How well do first-principles methods describe YRu4P12 (Im-3)?

Superconducting temperature
- calculated, r2SCAN, by McMillan's formula: 5.6 K
- calculated, r2SCAN: 5 K
- calculated, r2SCAN, by Allen and Dynes formula: 5.8 K
- lab: 8.5 K (filled skutterudite, approximate)

Band gap
- calculated, r2SCAN+rVV10: 0.00 eV
- calculated, PBEsol: 0.00 eV
- calculated, LDA: 0.00 eV
- calculated, vdW-DF3-opt2: 0.00 eV
- calculated, r2SCAN: 0.00 eV
- calculated, TPSS: 0.00 eV
- lab: 0 eV (filled skutterudite, a metal, no gap)

Lattice constant a
- calculated, r2SCAN: 8.045 Å
- lab: 8.03 Å (filled skutterudite)
- lab: 8.029 Å (powder X-ray diffraction)

Bulk modulus
- calculated, r2SCAN: 175 GPa
- calculated, SevenNet-l3i5 (machine-learned potential): 165.4 GPa
- lab: 183 GPa (powder, high-pressure synchrotron X-ray diffraction)